Computed values

Q: What does HSEsol give for spinel cadmium chromite (Fd-3m)?
A: The lattice constant a is 8.522 Å.
Experiment gives CdCr2O4 (Fd-3m) a = 8.567 Å (spinel).

Q: What does rev-vdW-DF2 give for trirutile cobalt antimonate?
A: The lattice constant a is 4.688 Å and the lattice constant c is 9.461 Å.
As measured, it has a = 4.64, c = 9.25 Å (trirutile).

Task: estimate the GGA-PBE result for rhombohedral cesium germanium iodide.
Answer: lattice constant a 8.519 Å and lattice constant c 10.956 Å
As measured, it has a = 8.358, c = 10.61 Å (293 K, diffraction).

Q: What does r2SCAN+D4 give for η-TiNi3?
A: The lattice constant a is 5.040 Å and the lattice constant c is 8.216 Å.
Experimentally, it has a = 5.11, c = 8.3 Å (η, hexagonal).

Q: What does HSE give for tetragonal thallium monoselenide?
A: The lattice constant a is 8.182 Å and the lattice constant c is 7.072 Å.
In the lab, it shows a = 8.036 Å (B37 type, X-ray diffraction).

Task: estimate the B3LYP result for HfAu2 (I4/mmm).
Answer: lattice constant a 3.625 Å and lattice constant c 8.785 Å
In experiments on HfAu2 (I4/mmm), a = 3.527, c = 8.663 Å (MoSi2 type).

Task: estimate the r2SCAN+rVV10 result for LuAu2 (I4/mmm).
Answer: lattice constant a 3.627 Å and lattice constant c 8.872 Å
In experiments on it, a = 3.623, c = 8.875 Å (MoSi2 type).

Q: What does GGA-PBEsol give for calcite-type zinc carbonate?
A: The lattice constant a is 4.655 Å and the lattice constant c is 14.885 Å.
In experiments on ZnCO3 (R-3c), a = 4.656, c = 15.027 Å (smithsonite).